Calculated properties

Calculations on NbOsSb (F-43m, #216) with HSE06 yield a computed electronic band gap of 0.96 eV.
With HSE06, we obtain for MgCuP (P6_3mc, #186) a computed electronic band gap of 0.99 eV.
Calculations on sphalerite ZnTe with DD-r2SCANH yield a computed electronic band gap of 2.50 eV. Measurements on it find a band gap of 2.39 eV (2 K).
With HSE06, we obtain for LiAlS2 (I-42d, #122) a computed electronic band gap of 4.59 eV.
Calculations on TiAlC2 (P-6m2, #187) with optB88-vdW yield a computed electronic band gap of 0.00 eV.
Calculations on Pb2Sn2Se3Te (Cm, #8) with HISS yield a computed electronic band gap of 0.63 eV.
Calculations on Ta2VMo (Fm-3m, #225) with HSE06 yield a computed electronic band gap of 0.00 eV.
With DD-r2SCANH, we obtain for monoclinic As2Te3 (+1% (001) biaxial strain) a computed electronic band gap of 0.57 eV. When unstrained As2Te3 (C2/m) is measured, the band gap is 1.0 eV (298 K).
With rSCAN, we obtain for Sc2Te2Se (Cc, #9) (sheared by +3% between the [010] and [001] axes) a computed electronic band gap of 0.75 eV.
With HSE06, we obtain for SrSn2Sb2 (R-3m) (on the lattice of SrAl2Sb2) a computed electronic band gap of 0.00 eV.
With HSE03, we obtain for NbO (Pm-3m, #221) (at 2.5 gigapascals) a computed electronic band gap of 0.00 eV. In the lab, NbO (NaCl type, Pm-3m) at ambient pressure shows a band gap of 0 eV (a metal, no gap).
With optB88-vdW, we obtain for HfZrTa2Se8 (C2/m, #12) a computed electronic band gap of 0.00 eV.
Calculations on NbRhSn (F-43m) (+0.75% uniaxial strain along [111]) with GW (G₀W₀@HSE06) yield a computed electronic band gap of 1.05 eV.
Calculations on ScSnN (P-6m2, #187) with HSE12s yield a computed electronic band gap of 0.00 eV.
Calculations on Pb2ZnSn3Se6 (C2/m) (on the lattice of Pb2CdSn3Se6) with GGA-PBEsol (remark: doubtful: the gap is so narrow that the bands may be crossed or inverted) yield a computed electronic band gap of 0.07 eV.
With HISS, we obtain for ScGe2 (Cmcm, #63) a computed electronic band gap of 0.00 eV. Experimentally, ScGe2 (Cmcm) has a band gap of 0 eV (a metal, no gap).